Simulation summary

Q: What does PBEsol give for Ba2TiSnO6 in P4mm (-1.5% [110] uniaxial strain)?
A: The average transverse strain is 0.451 %.

Task: estimate the HSE06@PBE result for MoSeTe in Pm (under biaxial strain of -0.8% in the (001) plane).
Answer: calculated lowest direct band-gap energy E_dir 1.268 eV

Q: What does PET-OMat-S (machine-learned potential) give for GeSi3C3Sn in Pm (under biaxial strain of -2.4% in the (010) plane, other dimensions fixed)?
A: The elastic strain energy is 18.15 meV/atom and the average in-plane stress (σxx + σyy)/2 (tensile > 0) is -9.072 GPa.

Q: What does PBE+D3(BJ) give for GaS in R3m (remark: without LO-TO splitting)?
A: The highest-frequency Γ mode without LO–TO splitting is 368 cm^-1.
As measured, GaS (3-layer polytype, R3m) has a highest zone-centre phonon of 358.7 cm⁻¹ (nanostructure, Raman).

Task: estimate the MACE-MPA-0 (machine-learned potential) result for CrCoSn2 in P2/m.
Answer: GH 51.16 GPa, E_VRH 130.9 GPa, Poisson's ratio νH in the Hill approximation 0.280, speed of sound (longitudinal, polycrystalline) 4.583 km s⁻¹, isotropic aggregate VS 2.534 km s⁻¹ and ΘD (elastic) 319.9 K

Task: estimate the SevenNet-0 (machine-learned potential) result for Ti2P in P-62m.
Answer: formation energy per atom -1.15 eV atom⁻¹

Task: estimate the SCAN result for Hf3SSe5 in R3 (under biaxial strain of -1% in the (0001) plane).
Answer: calculated E_gap 0.72 eV

Task: estimate the PBEsol result for MnRuP2 in P21/m (under biaxial strain of -1.5% in the (100) plane).
Answer: distance from manganese to the furthest atom in its first coordination sphere 2.335 Å and ε⊥ (normal to the (100) plane) 1.179 %

Task: estimate the r2SCAN result for SnGeTe2 in C2/m (R-3m order).
Answer: mean atomic volume 29.4 Å³/atom

Task: estimate the PET-OMAD-S (machine-learned potential) result for YPb2TaO6 in Amm2 (+4.5% [010] uniaxial strain, lateral dimensions fixed).
Answer: lowest ω_opt(Γ) (< 0 if imaginary) 39.74 cm^-1

Task: estimate the PBEsol result for Hf3Mo2CrN6 in P3m1 (+2% uniaxial strain along [11-20], other dimensions held) (remark: not the ground state).
Answer: magnetic moment per atom 0.17 μB per atom

Task: estimate the r2SCAN result for In6As5N in P31m (-1.2% biaxial strain in the (0001) plane).
Answer: calculated E_gap 0.00 eV